ordered Ga<sub>0.5</sub>Al<sub>0.5</sub>As(100) surface (Pmn2<sub>1</sub>), 6.1 Å film; HSE06@PBE; computed lowest direct band-gap energy E<sub>dir</sub> 0.949 eV
Fe2 P1 (P-62m), neutral missing phosphorus atom (site 2 of 2), 27-atom cell; DFT-PBEsol; density of states within about 0.4 eV of the Fermi energy 0.960 states/eV per atom; degree of spin polarisation around E<sub>F</sub> -28.22 %; cell spin magnetic moment 28.01 μB; maximum spin magnetic moment on a single atom 2.258 μB
Ge2 Sb2 Sn1 Te6 (Cm), neutral missing tellurium atom (site 6 of 6), 33-atom cell; r2SCAN+rVV10; density of states within about 0.4 eV of the Fermi energy 0.317 states/eV per atom
InAl3N4 (P3m1), C substituting for N (site 3 of 8), 12.5% C; DFT-PBEsol; lattice constant a 3.194 Å; lattice constant c 21.29 Å; average of the 4 shortest interatomic distances from the doping site 2.112 Å; atomic volume change ΔΩ/Ω<sub>0</sub> 0.905 %
Fe2CoNi (I4/mmm); SevenNet-l3i5 (machine-learned potential); elastic constant C<sub>44</sub> 152.0 GPa; Poisson's ratio ν<sub>H</sub> in the Hill approximation 0.329; polycrystalline longitudinal elastic wave velocity v<sub>l</sub> 5.729 km/s; polycrystalline transverse sound velocity 2.894 km/s; elastic Debye temperature θ<sub>D</sub> 435.6 K
NaMnP (P4/nmm), (100) surface, 9.4 Å film; DFT (LDA); work function 3.1 eV
Co1 Mg2 O5 Zn2 (Imm2); DFT (LDA) (remark: doubtful); density of states within about 0.4 eV of the Fermi energy 0.321 states/eV per atom; degree of spin polarisation around E<sub>F</sub> -89.81 %
Hf4Ti2SiGeO16 (P-4m2), neutral O vacancy (site 2 of 4), 24-atom cell, from the pure elements; DFT (r2SCAN); E<sub>f</sub> 6.5 eV
Sb2 Se2 Te1 (R3m), under +3% of biaxial strain in the (0001) plane; PBE+D3(BJ); lattice constant a 4.230 Å; lattice constant c 27.68 Å [measured: unstrained Sb2 Se2 Te1 (R3m): a = 4.112, c = 29.495 Å (diffraction)]
Co2 Ge3 Pd1 Ti3 (Amm2); SevenNet-0 (machine-learned potential); bulk modulus B<sub>0</sub> 148 GPa
PbSiC2 (P3m1), N substituting for C (next to 1 Si), 25% N; TASK (remark: doubtful); cell spin magnetic moment 0.187 μB; maximum spin magnetic moment on a single atom 0.045 μB
Sb2 Sn1 Zn1(110) surface (I-42d), 8.8 Å film; PET-OMat-S (machine-learned potential); surface energy 0.4 J m-2
ordered AlTe<sub>0.25</sub>Se<sub>0.375</sub>S<sub>0.375</sub> (Cm), sheet, 2 layers; r2SCAN+D3(BJ); computed lowest direct band-gap energy E<sub>dir</sub> 1.621 eV
ordered W<sub>0.25</sub>Mo<sub>0.75</sub>S<sub>2</sub> (P-6m2); PBE+D3(BJ); lattice constant a 3.150 Å; lattice constant c 24.17 Å
Hf1 S4 V1 (P2/c); PBE+D3(BJ); lattice constant a 5.622 Å; unit-cell parameter b 6.847 Å; lattice constant c 5.884 Å; calculated density 5.245 g/cm³; mean nearest-neighbor separation 2.398 Å; β (conventional cell) 90.56 °
RbBr (Immm), under +3% of biaxial strain in the (110) plane; DFT-PBE; computed maximum bandgap in the neighbourhood of the Fermi energy 4.048 eV; computed energy gap between occupied and unoccupied states 4.048 eV [measured: unstrained RbBr (NaCl structure, Fm-3m): band gap 7.2 eV]